Sr3Ca2Ag4 in C2/m | r2SCAN | G-modulus 10.5 GPa | elastic modulus 27.8 GPa | lateral contraction ratio ν 0.32 | mass density 4.42 g cm⁻³ | modulus of hydrostatic compression 23.6 GPa | universal anisotropy index A^U 1.8
Bi2GeSe4 in R-3m | r2SCAN+rVV10 | G-modulus 24.2 GPa | elastic modulus 60.0 GPa | lateral contraction ratio ν 0.24 | mass density 7.08 g cm⁻³ | modulus of hydrostatic compression 35.8 GPa | universal anisotropy index A^U 1.3
Sr2AgSn8 in P4/mmm | r2SCAN | G-modulus 15.1 GPa | elastic modulus 40.9 GPa | lateral contraction ratio ν 0.35 | mass density 6.65 g cm⁻³ | modulus of hydrostatic compression 46.1 GPa | universal anisotropy index A^U 0.32
ordered HfPdAgIn0.5Al0.5 in P-4m2 | r2SCAN | G-modulus 33.8 GPa | elastic modulus 94.1 GPa | lateral contraction ratio ν 0.39 | mass density 11 g cm⁻³ | modulus of hydrostatic compression 145 GPa | universal anisotropy index A^U 5.9
C13H15AlN2 in P-1 | r2SCAN+rVV10 | G-modulus 5.4 GPa | elastic modulus 14.0 GPa | lateral contraction ratio ν 0.29 | mass density 1.34 g cm⁻³ | modulus of hydrostatic compression 10.4 GPa | universal anisotropy index A^U 3.8
ordered Hf0.5Zr1.5CSe in P3m1 | r2SCAN | G-modulus 113 GPa | elastic modulus 274 GPa | lateral contraction ratio ν 0.22 | mass density 8.06 g cm⁻³ | modulus of hydrostatic compression 161 GPa | universal anisotropy index A^U 0.07
ordered Ta0.25Nb0.75W in Pmmm | r2SCAN | G-modulus 75.1 GPa | elastic modulus 204 GPa | lateral contraction ratio ν 0.36 | mass density 14.8 g cm⁻³ | modulus of hydrostatic compression 245 GPa | universal anisotropy index A^U 0.32
Ta4GaGe in P4/mcc | r2SCAN | G-modulus 120 GPa | elastic modulus 303 GPa | lateral contraction ratio ν 0.26 | mass density 14.3 g cm⁻³ | modulus of hydrostatic compression 210 GPa | universal anisotropy index A^U 0.22
ordered BaW0.5Mo0.5O4 in I-4 | r2SCAN | G-modulus 25.9 GPa | elastic modulus 68.5 GPa | lateral contraction ratio ν 0.32 | mass density 5.62 g cm⁻³ | modulus of hydrostatic compression 63.0 GPa | universal anisotropy index A^U 0.64
Sc3Hf2Sb3 in P63/mcm | r2SCAN | G-modulus 50.5 GPa | elastic modulus 129 GPa | lateral contraction ratio ν 0.28 | mass density 7.93 g cm⁻³ | modulus of hydrostatic compression 96.1 GPa | universal anisotropy index A^U 0.34
LiLaP4O12 in C2/c | r2SCAN | G-modulus 32.3 GPa | elastic modulus 81.2 GPa | lateral contraction ratio ν 0.26 | mass density 3.26 g cm⁻³ | modulus of hydrostatic compression 53.6 GPa | universal anisotropy index A^U 0.66
InAl8 in I4/mmm | r2SCAN | G-modulus 28.2 GPa | elastic modulus 76.0 GPa | lateral contraction ratio ν 0.35 | mass density 3.59 g cm⁻³ | modulus of hydrostatic compression 82.7 GPa | universal anisotropy index A^U 0.14
Ba2ZnBiAs in Cmc21 | r2SCAN+rVV10 | G-modulus 19.0 GPa | elastic modulus 48.7 GPa | lateral contraction ratio ν 0.28 | mass density 6.11 g cm⁻³ | modulus of hydrostatic compression 36.4 GPa | universal anisotropy index A^U 0.67
La5P4Se in Immm | r2SCAN+rVV10 | G-modulus 47.2 GPa | elastic modulus 118 GPa | lateral contraction ratio ν 0.25 | mass density 5.38 g cm⁻³ | modulus of hydrostatic compression 78.4 GPa | universal anisotropy index A^U 0.87
NdB6 in Pm-3m | r2SCAN | G-modulus 119 GPa | elastic modulus 292 GPa | lateral contraction ratio ν 0.23 | mass density 4.93 g cm⁻³ | modulus of hydrostatic compression 182 GPa | universal anisotropy index A^U 1.7 [experiment: density 4.93 g/cm³, bulk modulus 205 GPa (single crystal, 200 K, ultrasonic)]
La4Ag2C in C2/m | r2SCAN | G-modulus 15.9 GPa | elastic modulus 42.7 GPa | lateral contraction ratio ν 0.34 | mass density 6.67 g cm⁻³ | modulus of hydrostatic compression 44.0 GPa | universal anisotropy index A^U 0.68
Hf in P63/mmc | r2SCAN | G-modulus 55.5 GPa | elastic modulus 143 GPa | lateral contraction ratio ν 0.28 | mass density 13.2 g cm⁻³ | modulus of hydrostatic compression 110 GPa | universal anisotropy index A^U 0.13 [experiment: Hf (hcp, P63/mmc): shear modulus 56 GPa, Young's modulus 138 GPa, Poisson's ratio 0.289, bulk modulus 109 GPa (polycrystal, 298 K); Hf (α, P63/mmc): density 13.1 g/cm³ (300 K)]
CaRhTeO6 in P312 | r2SCAN | G-modulus 55.3 GPa | elastic modulus 142 GPa | lateral contraction ratio ν 0.29 | mass density 5.22 g cm⁻³ | modulus of hydrostatic compression 100 GPa | universal anisotropy index A^U 0.74
CaRuO3 in Pnma | r2SCAN | G-modulus 82.6 GPa | elastic modulus 217 GPa | lateral contraction ratio ν 0.31 | mass density 5.54 g cm⁻³ | modulus of hydrostatic compression 193 GPa | universal anisotropy index A^U 0.48
TaMoSi in P-62m | r2SCAN | G-modulus 132 GPa | elastic modulus 335 GPa | lateral contraction ratio ν 0.27 | mass density 11.1 g cm⁻³ | modulus of hydrostatic compression 244 GPa | universal anisotropy index A^U 0.12
MnGaSi in I4/mmm | r2SCAN | G-modulus 88.9 GPa | elastic modulus 223 GPa | lateral contraction ratio ν 0.26 | mass density 6.40 g cm⁻³ | modulus of hydrostatic compression 153 GPa | universal anisotropy index A^U 0.38
CaMn3Ge2 in P63/mmc | r2SCAN | G-modulus 33.9 GPa | elastic modulus 85.2 GPa | lateral contraction ratio ν 0.26 | mass density 5.21 g cm⁻³ | modulus of hydrostatic compression 56.8 GPa | universal anisotropy index A^U 0.27
oP10-CrB4 | r2SCAN | G-modulus 281 GPa | elastic modulus 632 GPa | lateral contraction ratio ν 0.13 | mass density 4.34 g cm⁻³ | modulus of hydrostatic compression 275 GPa | universal anisotropy index A^U 0.22 [experiment: density 4.25 g/cm³ (theoretical density), bulk modulus 232 GPa]
La5SnSb4 in I4/m | r2SCAN+rVV10 | G-modulus 26.3 GPa | elastic modulus 68.2 GPa | lateral contraction ratio ν 0.29 | mass density 6.20 g cm⁻³ | modulus of hydrostatic compression 55.3 GPa | universal anisotropy index A^U 2.5